{"formula": "AgS7SiSm3", "sg": "P6_3, No. 173", "xc": "r2SCAN shifted to the HSE06 gap", "refractive index at long wavelengths": 2.57, "electronic permittivity": 6.62, "refractive index at 589 nm": 2.73, "birefringence at long wavelengths": 0.043, "birefringence at 589 nm": 0.059, "Abbe number": 13}
{"formula": "Bi2Ca4Te", "sg": "I-42d, No. 122", "xc": "r2SCAN+rVV10 shifted to the HSE06 gap", "refractive index at long wavelengths": 3.14, "electronic permittivity": 9.84, "refractive index at 589 nm": 4.46, "birefringence at long wavelengths": 0.022, "birefringence at 589 nm": 0.214, "onset of direct absorption at 1 per μm [eV]": 1.78}
{"formula": "Mg7NiO16Si4", "sg": "P-1, No. 2", "xc": "r2SCAN+U shifted to the HSE06 gap", "refractive index at long wavelengths": 1.65, "electronic permittivity": 2.72, "refractive index at 589 nm": 1.66, "birefringence at long wavelengths": 0.034, "birefringence at 589 nm": 0.036, "Abbe number": 71}
{"formula": "NpO4Tl", "sg": "C2/c, No. 15", "xc": "r2SCAN shifted to the HSE06 gap", "refractive index at long wavelengths": 2.22, "electronic permittivity": 4.91, "refractive index at 589 nm": 2.32, "birefringence at long wavelengths": 0.216, "birefringence at 589 nm": 0.234, "Abbe number": 14}
{"formula": "CaAl4S7", "sg": "Pmn21", "xc": "r2SCAN shifted to the HSE06 gap", "refractive index at long wavelengths": 2.11, "electronic permittivity": 4.47, "refractive index at 589 nm": 2.19, "birefringence at long wavelengths": 0.015, "birefringence at 589 nm": 0.016, "Abbe number": 22}
{"formula": "CrH8Mg3", "sg": "P2_12_12_1, No. 19", "xc": "r2SCAN shifted to the HSE06 gap", "refractive index at long wavelengths": 2.19, "electronic permittivity": 4.79, "refractive index at 589 nm": 2.28, "birefringence at long wavelengths": 0.045, "birefringence at 589 nm": 0.057, "Abbe number": 16}
{"formula": "Ac2HfRb2S6", "sg": "C2/m, No. 12", "xc": "r2SCAN+rVV10 shifted to the HSE06 gap", "refractive index at long wavelengths": 2.13, "electronic permittivity": 4.55, "refractive index at 589 nm": 2.24, "birefringence at long wavelengths": 0.141, "birefringence at 589 nm": 0.178, "Abbe number": 14}
{"formula": "F6FrW", "sg": "C2/c, No. 15", "xc": "r2SCAN+U shifted to the HSE06 gap", "refractive index at long wavelengths": 1.55, "electronic permittivity": 2.40, "refractive index at 589 nm": 1.57, "birefringence at long wavelengths": 0.018, "birefringence at 589 nm": 0.021, "onset of direct absorption at 1 per μm [eV]": 6.05}
{"formula": "calcium metaniobate", "sg": "C2/m, No. 12", "xc": "r2SCAN shifted to the HSE06 gap", "refractive index at long wavelengths": 2.00, "electronic permittivity": 4.00, "refractive index at 589 nm": 2.04, "birefringence at long wavelengths": 0.149, "birefringence at 589 nm": 0.162, "Abbe number": 34, "expt.": "CaNb2O6 (Pbcn): refractive index = 2.07 (along a, alpha index)"}
{"formula": "magnesium diselenite", "sg": "Pbcn, No. 60", "xc": "r2SCAN shifted to the HSE06 gap", "refractive index at long wavelengths": 1.90, "electronic permittivity": 3.61, "refractive index at 589 nm": 1.94, "birefringence at long wavelengths": 0.078, "birefringence at 589 nm": 0.078, "Abbe number": 30}
{"formula": "CsRb2YCl6", "sg": "P21/c", "xc": "r2SCAN+rVV10 shifted to the HSE06 gap", "refractive index at long wavelengths": 1.61, "electronic permittivity": 2.60, "refractive index at 589 nm": 1.63, "birefringence at long wavelengths": 0.009, "birefringence at 589 nm": 0.009, "Abbe number": 45}
{"formula": "InSe2Y", "sg": "R3m, No. 160", "xc": "r2SCAN+rVV10 shifted to the HSE06 gap", "refractive index at long wavelengths": 2.93, "electronic permittivity": 8.58, "refractive index at 589 nm": 3.48, "birefringence at long wavelengths": 0.208, "birefringence at 589 nm": 0.376, "onset of direct absorption at 1 per μm [eV]": 2.31}